Computed values

According to PBEsol, Sn [P6/mmm] has a volume per atom of 26.8 A^3/atom. Experiment gives Sn (I41/amd) a volume of 27.06 Å³/atom (298 K, diffraction).

At the Tersoff (force field) level, Ge3Si [P-6m2, #187] (+2% uniaxial strain along [0001], other dimensions held) shows a strain energy E_s of 4.545 meV/atom and an axial stress under uniaxial loading (tensile positive) of 3.268 GPa.

At the PBE level, Hg2CoHf3Y3 [Amm2, #38] shows a DOS within ~0.2 eV of E_F of 1.258 states/eV per atom.

At the PBEsol level, NiCoTiSi6 [P3m1, #156] shows a formation energy of -0.48 eV per atom.

At the optB88-vdW level, B20 nickel monosilicide (-1.2% uniaxial strain along [001]) shows a DOS within ~0.2 eV of E_F of 0.324 states/eV per atom.

According to PBEsol, In3O4I [P4/mmm, #123] has a calculated band-gap energy of 0.00 eV.

According to PBE, Al8CaBa [C2/m, #12] has a density ρ of 2.892 g/cc, an average nearest-neighbor distance of 2.809 Å, an a of 6.343 Å, a b lattice parameter of 11.29 Å, a length of lattice vector c of 6.309 Å and an angle between the a and c axes of the conventional cell of 90.84 °.

At the PBE level, AlGa2InO6 [Cm, #8] (+1% biaxial strain in the (010) plane) shows a maximum distance from Al to its first-shell neighbors of 1.827 Å and a lattice strain Δd/d_0 of the (010) planes of -0.562 %.

According to LDA, LaFeNi4 [P-6m2] (-1.2% biaxial strain in the (11-20) plane) has a calculated band-gap energy of 0.00 eV.

At the PBE level, HfWO5 [I4mm] (at 6 GPa) shows a volume per atom of 18.7 A^3/atom.

According to LDA, Cd2Hg2SeSTe2 [Pmm2, #25] has a maximum distance from Hg to its first-shell neighbors of 2.772 Å.

According to revPBE+D3(BJ), CsCl-type AgLa has a DOS within ~0.2 eV of E_F of 1.048 states/eV per atom, an average Fermi velocity of 4.761 10⁵ m/s, a shear modulus (VRH average) of 11.77 GPa, a Young's modulus E in the Hill approximation of 32.98 GPa, an elastic stiffness constant C11 of 59.13 GPa and an elastic stiffness constant C12 of 53.87 GPa. Experiment gives AgLa (Pm-3m) a C11 of 60.3 GPa (270 K, elastic constant measurement) and a C12 of 43.2 GPa (270 K, elastic constant measurement).